| crystal | space group | theory | result | observed |
|---|---|---|---|---|
| hexagonal WC | - | r2SCAN | V/N 10.4 Å³/atom | volume 10.38 Å³/atom (diffraction) |
| orthorhombic Ba₃Gd₂P₄S₁₆ | Pbcn | HSEsol | theoretical E_gap 3.35 eV | - |